Computed values

TASK run on Bi2GeSb2Se7 [No. 164] finished: harmonic average of the effective mass of holes over crystal directions = 0.284 m0
AM05 run on Al4AuCaGe2 [No. 166] finished: density of states within about 0.2 eV of the Fermi energy = 0.168 states/eV per atom
HSE run on Ca2YO3 [P-3m1] finished: density of states within about 0.2 eV of the Fermi energy = 0.155 states/eV per atom, shear modulus (VRH average) = 87.94 GPa, E_VRH = 215.2 GPa, elastic stiffness c11 = 243.1 GPa, elastic stiffness c12 = 69.29 GPa, elastic stiffness c13 = 75.21 GPa
HSE run on TiIr [P4/mmm], +0.8% uniaxial strain along [110] finished: cell volume per atom = 14.8 Å³ per atom [lab value: unstrained TiIr (P4/mmm): volume = 15.21 Å³/atom (diffraction)]
HSE run on As4ReRh3 [No. 6], (001) in-plane biaxial strain of -1% finished: cell volume per atom = 15.2 Å³ per atom
r2SCAN+rVV10 run on orthorhombic GeS finished: effective mass of electrons = 0.29 m0
r²SCAN run on Ti2Rh2Co2ZnAl [P-4m2], P-4m2 order with 33% unlike pairs finished: a-axis length = 4.276 Å, c lattice constant = 5.749 Å, density ρ = 8.083 g cm⁻³, average nearest-neighbor distance ⟨dNN⟩ = 2.571 Å
PET-OMAD-S (machine-learned potential) run on CoY [No. 63], -1% uniaxial strain parallel to [100] finished: cell volume per atom = 19.1 Å³ per atom
GGA-PBEsol run on Li2GaMnSe4 [P2/m], on the lattice of Li2ScMnSe4 finished: total magnetic moment per atom = 0.45 μ_B/atom
HSE run on Bi2GaIn [No. 122] finished: computed band gap = 0.00 eV
GGA-PBEsol run on AlO8Ta2Ti [No. 3] finished: total magnetic moment per atom = 0.08 μ_B/atom
RPA@r2SCAN run on PdTe [F-43m] finished: E_f = -0.04 eV atom⁻¹ [lab value: PdTe (P63/mmc): formation enthalpy = -0.195 eV/atom (298 K)]
GGA-PBEsol run on Co3Ge2S2 [No. 166] finished: cell volume per atom = 13.2 Å³ per atom
GGA-PBEsol run on CrCuO2 [No. 194], (0001) in-plane biaxial strain of -0.75% finished: computed band gap = 0.95 eV [lab value: unstrained CrCuO2 (R-3m): band gap = 3.2 eV]
GGA-PBEsol run on AgCo2Ir2Ni [No. 38], magnetic ordering: 120° spiral finished: max. atomic spin moment ms = 1.349 Bohr magnetons, density of states within about 0.4 eV of the Fermi energy = 1.565 states/eV per atom
HSE run on Co2InMnN [No. 123] finished: max. atomic spin moment ms = 3.646 Bohr magnetons
rigid-ion Morse (force field) run on LiO4ScZn2 [No. 121] finished: cell volume per atom = 12.2 Å³ per atom
r²SCAN run on AlNi4Ti5 [No. 123] finished: density of states within about 0.2 eV of the Fermi energy = 1.104 states/eV per atom
GGA-PBEsol run on CuInPd2 [No. 225] finished: E_f = -0.39 eV atom⁻¹
r2SCAN+D3(BJ) run on In4Se5S3 [Cm], Cm order with 52% unlike pairs finished: energy measured from that of the Cm ordering with an unlike-pair fraction of 44% = -3.324 meV atom⁻¹
DFT-LDA run on Cu2PdTe6 [No. 162] finished: density of states within about 0.2 eV of the Fermi energy = 0.543 states/eV per atom
GGA-PBEsol run on Ge3PbSiSn [No. 8], Cm-ordered, unlike-pair fraction 71% (remark: doubtful: it relaxed to a cell whose proportions differ from the given one's by over 8%) finished: computed band gap = 0.00 eV
TM run on CoTaTiW [No. 216] finished: cell volume per atom = 14.9 Å³ per atom
r²SCAN run on LaO6RuSr2 [No. 2] finished: E_f = -2.67 eV atom⁻¹
r²SCAN run on CoGeIrMn [No. 216] finished: a-axis length = 5.924 Å, density ρ = 12.10 g cm⁻³, average nearest-neighbor distance ⟨dNN⟩ = 2.565 Å
vdW-DF-cx run on BaFeLa2 [No. 166] finished: density of states within about 0.2 eV of the Fermi energy = 0.960 states/eV per atom, mean carrier speed at the Fermi energy = 2.580 10⁵ m/s
GGA-PBEsol run on TiMo2SiN2 [P4mm] finished: E_f = -0.39 eV atom⁻¹
r²SCAN run on sigma-AlTa2 [No. 136], +0.5% uniaxial strain parallel to [100] finished: c lattice constant = 5.189 Å, density ρ = 12.64 g cm⁻³, average nearest-neighbor distance ⟨dNN⟩ = 2.657 Å, shortest Al nearest-neighbour distance = 2.679 Å, distance from Al to its farthest first-shell neighbor = 3.066 Å, mean strain normal to the load axis = -0.119 % [lab value: unstrained AlTa2 (Nb2Al type, P42/mnm): a = 9.828, c = 5.232 Å; unstrained AlTa2 (P42/mnm): density = 12.774 g/cm³ (X-ray)]
GGA-PBEsol run on AlCuTe4Zn2 [No. 39] finished: cell volume per atom = 27.4 Å³ per atom
GGA-PBEsol run on Cd4HgSe5TeZn [No. 8], -3% uniaxial strain parallel to [001] finished: strain energy Es = 3.204 meV atom⁻¹, uniaxial normal stress (compression negative) = -1.129 GPa
PET-OMat-S (machine-learned potential) run on Pt3Ru4 [No. 139] finished: E_f = -0.02 eV atom⁻¹
HSE run on AlCo2Sn2 [No. 164] finished: density of states within about 0.2 eV of the Fermi energy = 0.240 states/eV per atom, shear modulus (VRH average) = 72.74 GPa, E_VRH = 187.4 GPa, elastic stiffness c11 = 230.6 GPa, elastic stiffness c12 = 100.3 GPa, elastic stiffness c13 = 101.5 GPa